DFT results

beta-FeB₄O₇ by r²SCAN+U (remark: without scattering by spins) -> lattice thermal conductivity along the a axis at 300 K from the Boltzmann transport equation with r2SCAN+U 10.12 W/mK, r2SCAN+U phonon thermal conductivity in the b direction at 300 K from the Boltzmann transport equation 12.94 W/mK, κ_ph ∥ c (300 K, BTE, r2SCAN with Hubbard U) 9.71 W/mK, lattice thermal conductivity along the most conductive direction at 300 K (BTE, r2SCAN+U) 12.94 W/mK, κ_l,avg (300 K, isotopically pure, BTE, r²SCAN+U) 11.01 W/mK
manganese nickel arsenide (MnNiAs) (space group #216), (110) facet by r²SCAN -> surface energy 1.4 J m-2
nickel palladium oxide (NiPd₄O₅) (space group #40) by r²SCAN+U -> largest site-resolved magnetic moment 1.58 Bohr magnetons, magnetization 0.00 T, ferromagnetic stabilization energy relative to the lowest competing magnetic order -5.1 meV per magnetic atom
scheelite-type BaWO₄ (space group #88), temperature: 300 by r²SCAN+U -> κ_ph ∥ c (300 K, BTE, r2SCAN with Hubbard U) 2.33 W/mK; vs measured: thermal conductivity = 2.26 W/(m K) (along c, at 323 K, by the laser flash method, on a single crystal)
platinum indium arsenide (Pt₅InAs) (space group #123) by r²SCAN -> modulus of rigidity (G) 64 GPa, Young modulus 175 GPa
silver bismuth telluride (AgBi₅Te₂) (space group #160), (0001) facet by r²SCAN+rVV10 -> surface energy 0.2 J m-2
manganese technetium oxide (MnTcO₃) (space group #62) by r²SCAN+U -> formation energy per atom -1.9 eV atom⁻¹
Li2BaGaAlO2N2 (space group P2/m) by LDA -> ρ_calc 4.91 g cm⁻³, E_hull (compound itself excluded from the hull) 34 meV/atom
platinum tin antimonide (Pt₃Sn₂Sb) (space group #63) by r²SCAN+rVV10 -> ρ_calc 12.90 g cm⁻³, E_hull (compound itself excluded from the hull) 5 meV/atom, cohesive energy E_c 5.19 eV atom⁻¹, total DOS at the Fermi energy 0.38 per eV per atom
Mg₃B₄O (space group #166) by linear response in PBEsol -> electron-phonon coupling constant 0.59
Na8SrCaFe6(PO4)8 (space group P-1) by r²SCAN+U -> lowest optic-mode frequency ω_opt,min 48 cm^-1
GeSi2 (space group P-3m1) by r²SCAN+rVV10 -> modulus of rigidity (G) 65 GPa, Young modulus 157 GPa
magnesium beryllium phosphide (Mg₂BeP₂) (space group #194) by r²SCAN with independent particles and G0W0's gap, at long wavelengths -> static birefringence Δn (IPA) 0.082, n(0) (IPA) 2.54
CsBaAsSe₄(010) (space group #62) by r²SCAN+rVV10 -> surface energy 0.3 J m-2
Ba₈Fe₇GaSi₄O₂₈ (space group #3), compare: mixture by GGA-PBEsol -> volume calculated with the PBEsol functional 15.40 Å³/atom, E_f (PBEsol) -2.359 eV atom⁻¹, maximum local magnetic moment (PBEsol) 3.26 Bohr magnetons
thorium zirconium sulfide (Th₂ZrS₆) (space group #189) by r²SCAN+rVV10 -> formation energy per atom -2.1 eV atom⁻¹